First-principles data

Task: estimate the HSE06@PBE result for AlGa₂P₂As (P3m1, no. 156) (-2% uniaxial strain along [1-100]).
Answer: calculated smallest valence-to-conduction band gap at the same k-point 2.300 eV

Task: estimate the GLLB-SC result for ZrGeTe₄ (Cmc2₁, no. 36) (+2.25% shear strain between [100] and [001]).
Answer: calculated smallest valence-to-conduction band gap at the same k-point 0.690 eV

Q: What does HSE03 give for Sn2HfTiO6 (Amm2)?
A: The calculated smallest valence-to-conduction band gap at the same k-point is 2.763 eV.

Q: What does DFT (LDA) give for ordered GeS₀.₂₅Se₀.₇₅ (Pm, no. 6) (-1% biaxial strain in the (001) plane)?
A: The calculated smallest valence-to-conduction band gap at the same k-point is 0.763 eV.

Task: estimate the DFT-HSE06 result for ordered Ge₀.₇₅Si₀.₂₅ (P3̄m1, no. 164) (+1.6% uniaxial strain along [0001]).
Answer: calculated smallest valence-to-conduction band gap at the same k-point 0.901 eV

Q: What does PBE0@PBE give for ZnCd₂BeSe₄ (Pm, no. 6)?
A: The calculated smallest valence-to-conduction band gap at the same k-point is 2.520 eV.

Q: What does r²SCAN+D4 give for GaIn₂As₃ (P3m1, no. 156) (+1.5% biaxial strain in the (0001) plane)?
A: The calculated smallest valence-to-conduction band gap at the same k-point is 0.155 eV.

Q: What does DFT-PBEsol give for MgTe (F4̄3m, no. 216) (at 3 GPa)?
A: The calculated smallest valence-to-conduction band gap at the same k-point is 2.666 eV.
In the lab, MgTe (F-43m) at ambient pressure shows a band gap of 3.5 eV (quoted in the Experimental column of Table 1).

Task: estimate the DFT-PBE result for In₂S₃ (P6₁, no. 169) (on the lattice of In2Se3).
Answer: calculated smallest valence-to-conduction band gap at the same k-point 1.736 eV
Measurements on unstrained In2S3 (β, I41/amd) find a smallest direct gap of 2.03 eV (300 K, optical).

Task: estimate the DFT (LDA) result for an isolated sheet of MoCrO₆ (-1% biaxial strain in its plane).
Answer: calculated smallest valence-to-conduction band gap at the same k-point 1.400 eV

Q: What does MS2 give for GaCuCl₄ (Cmmm, no. 65) (at 8 GPa)?
A: The calculated smallest valence-to-conduction band gap at the same k-point is 0.735 eV.

Q: What does PBE0@PBE give for Rb₂TeF₆ (Fm3̄m, no. 225)?
A: The calculated smallest valence-to-conduction band gap at the same k-point is 6.231 eV.

Task: estimate the HSE06@PBE result for Sr2PbZrO6 (Fm-3m).
Answer: calculated smallest valence-to-conduction band gap at the same k-point 4.433 eV

Task: estimate the PBE0+D3(BJ) result for Sc2YGa3N6 (Cm).
Answer: calculated smallest valence-to-conduction band gap at the same k-point 2.677 eV

Q: What does GW (G₀W₀@LDA) give for wurtzite AlN (P6₃mc, no. 186)?
A: The calculated smallest valence-to-conduction band gap at the same k-point is 6.045 eV.
Experiment gives AlN (P63mc) a band gap of 6.2 eV (wurtzite, 298 K).

Q: What does LDA+U give for ordered Ba₀.₅Sr₀.₅TiO₃ (Pm, no. 6) (+1.5% uniaxial strain along [100])?
A: The calculated smallest valence-to-conduction band gap at the same k-point is 2.769 eV.
Experimentally, Ba0.5Sr0.5TiO3 (alloy, Pm-3m) has a smallest direct gap of 3.96 eV (film, optical transmittance).

Q: What does revPBE give for a sheet of GeSnSe4?
A: The calculated smallest valence-to-conduction band gap at the same k-point is 0.469 eV.

Q: What does PBE+D3(BJ) give for In2GeSiO7 (Cm)?
A: The calculated smallest valence-to-conduction band gap at the same k-point is 2.585 eV.

Q: What does r²SCAN0 give for PbZnSeTe (R3m)?
A: The calculated smallest valence-to-conduction band gap at the same k-point is 2.753 eV.

Q: What does DFT-PBEsol give for TiGe (F4̄3m, no. 216) (on the lattice of SnGe)?
A: The calculated smallest valence-to-conduction band gap at the same k-point is 0.344 eV.

Task: estimate the B3LYP result for 1T-ZrSe₂ (P3̄m1, no. 164).
Answer: calculated smallest valence-to-conduction band gap at the same k-point 2.154 eV
In experiments on it, the smallest direct gap is 1.61 eV.

Q: What does HSE06@PBE give for ordered W₀.₇₅Mo₀.₂₅Se₂ (Pmm2, no. 25) (+1.2% uniaxial strain along [010])?
A: The calculated smallest valence-to-conduction band gap at the same k-point is 1.502 eV.

Q: What does DFT-PBEsol give for CuAlNBr (I212121) (-1.6% biaxial strain in the (001) plane)?
A: The calculated smallest valence-to-conduction band gap at the same k-point is 0.893 eV.

Task: estimate the PBE+D3(BJ) result for AlAgO₂ (R3m, no. 160) (at 4.5 GPa).
Answer: calculated smallest valence-to-conduction band gap at the same k-point 1.868 eV